Cd₂ZnSSe₂ (space group Cmc2₁, No. 36) / r²SCAN50 / calculated min. direct gap 4.497 eV
Ba₂Si₃O₈ (space group P2₁, No. 4), (001) biaxial strain, ε = +1.5% / HSEsol+SOC / calculated min. direct gap 6.117 eV
CdAl₄P₄Te (space group R3m, No. 160) / PBE0-1/3 / calculated min. direct gap 2.879 eV
ordered NaBr₀.₅I₀.₅ (space group P4/mmm, No. 123) / evGW0@r²SCAN / calculated min. direct gap 6.712 eV
B5P2BiSb2 (space group R3m) / DFT-HSE06 / calculated min. direct gap 0.880 eV
ordered Ga₀.₇₅Al₀.₂₅Se₀.₇₅S₀.₂₅ (space group P3m1, No. 156), (0001) biaxial strain, ε = +0.75% / rSCAN / calculated min. direct gap 1.582 eV
thiourea phase V (CH₄N₂S), pressure: 4.5 GPa / DD-RSH-CAM / calculated min. direct gap 5.569 eV
SrNb₂O₆ (strontium niobium oxide) (space group P3̄1m, No. 162), (0001) biaxial strain, ε = -2.4% / DFT (LDA) / calculated min. direct gap 3.848 eV [expt.: unstrained SrNb2O6 (P21/c): band gap = 4.18 eV (powder, UV-vis diffuse reflectance absorption edge)]
LuGaO₃ (lutetium gallium oxide) (space group C2/m, No. 12) / WC / calculated min. direct gap 3.140 eV
LiNbIrTl (space group F-43m), on the lattice of LiNbIrAl / DFT-HSE06 / calculated min. direct gap 1.704 eV / hole effective mass (harmonic mean over directions) 0.267 m0
ScAuSnS₄ (scandium gold tin sulfide) (space group Imma, No. 74) / DFT-HSE06 / calculated min. direct gap 0.651 eV
BiSb₃S₂Se₂Te₂ (space group Pm, No. 6), uniaxially strained by -3.6% along [100] / Hartree-Fock / calculated min. direct gap 4.750 eV
ordered NaAl₀.₅Ga₀.₅S₀.₅Se₁.₅ (space group P1, No. 1), cell parameters taken from Cu₂AlGaSSe₃ / r²SCAN0 / calculated min. direct gap 4.556 eV
Sc6WO12 (space group R-3), +2.4% biaxial strain in the (0001) plane / r²SCAN+rVV10 / calculated min. direct gap 3.699 eV
chalcopyrite CuGaSe₂ / GLLB-SC / calculated min. direct gap 1.054 eV [expt.: band gap = 1.68 eV (chalcopyrite)]
Au₃AsS₄ (space group Pmn2₁, No. 31) / DFT-HSE06 (remark: doubtful: it relaxed to a cell whose proportions differ from the given one's by over 8%) / calculated min. direct gap 0.594 eV